Simulation summary

| Formula | Symmetry | System | Functional | Remark | Result | experimental value |
|---|---|---|---|---|---|---|
| SnSiO4 | P2, no. 3 | -1% uniaxial strain along [010] | r2SCAN meta-GGA | doubtful | mh* (harmonic average over directions) 5.661 mₑ | - |
| Ga2In2AsSb3 | Pm | -2% biaxial strain in the (100) plane | r2SCAN meta-GGA | - | maximum distance from In to its first-shell neighbors 2.815 Å; strain along the (100) plane normal 1.072 % | - |
| Sb3GaPAs3 | Pmm2, no. 25 | on the lattice of In3GaPAs3 | DFT-LDA | - | electronic density of states near the Fermi level (within about 0.2 eV) 0.356 states/eV per atom | - |
| W3MoS5Se3 | Pm, no. 6 | at 8 GPa | GLLB-SC | - | mh* (harmonic average over directions) 0.620 mₑ | - |
| rutile TiO2 | P42/mnm | at 7.5 GPa | DFT (PBE) | without LO-TO splitting | highest optical phonon frequency at Γ 809 1/cm | TiO2 (rutile, P42/mnm) at ambient pressure: highest zone-centre phonon 826 cm⁻¹ (Raman-active B2g mode) |
| TaWSe4 | P-6m2, no. 187 | -1.5% uniaxial strain along [11-20] | PBE+D3(BJ) | - | electronic density of states near the Fermi level (within about 0.2 eV) 0.416 states/eV per atom; strain energy per atom 2.556 meV atom⁻¹; longitudinal stress in uniaxial tension (+) or compression (−) -2.570 GPa | - |
| Au3Pd2Cu2Al2 | P3m1, no. 156 | - | EAM (force field) | - | c11 143.7 GPa; c12 99.91 GPa; c13 76.16 GPa; c33 175.6 GPa; c44 -4.70 GPa | - |
| In4ISe2S | Cm, no. 8 | - | rev-vdW-DF2 | - | electronic density of states near the Fermi level (within about 0.2 eV) 0.482 states/eV per atom | - |
| Pb2TiSnO6 | P4/mmm, no. 123 | - | SevenNet-0 (machine-learned potential) | - | formation energy -1.86 eV per atom | - |
| CoPdNiSi6 | Imm2, no. 44 | +0.8% uniaxial strain along [010] | r2SCAN meta-GGA | - | electronic density of states near the Fermi level (within about 0.2 eV) 0.141 states/eV per atom; strain energy per atom 0.272 meV atom⁻¹; longitudinal stress in uniaxial tension (+) or compression (−) 0.815 GPa | - |
| elpasolite Cs2LiYCl6 | Fm-3m | -0.5% biaxial strain in the (110) plane | DFT (PBE) | - | atomic volume 29.7 Å³ per atom | unstrained Cs2LiYCl6 (Fm-3m): volume 28.82 Å³/atom (diffraction) |
| rock-salt MgS | Fm-3m | +2% biaxial strain in the (001) plane | GLLB-SC | - | calculated band-gap energy 5.18 eV | - |
| MoWS4 | - | 2D sheet, +6% biaxial strain in its plane | HSE06 hybrid DFT | - | calculated minimum vertical band gap 1.688 eV | - |
| Hf2NbO6 | P-3m1 | -1.5% biaxial strain in the (0001) plane | r2SCAN meta-GGA | - | a-axis lattice constant 3.483 Å; lattice parameter c 8.913 Å; theoretical density 9.678 g/cm^3; nearest-neighbor distance averaged over all atoms 2.150 Å; shortest O–neighbor distance in the first coordination shell 2.145 Å; maximum distance from O to its first-shell neighbors 2.505 Å | - |
| Li2Al | Cmcm, no. 63 | - | r2SCAN meta-GGA | - | electronic density of states near the Fermi level (within about 0.2 eV) 0.237 states/eV per atom | - |
| GeBi2Te4 | - | 2D sheet, +3% biaxial strain in its plane | DFT (PBE) | - | VBM depth below vacuum 5.31 eV | - |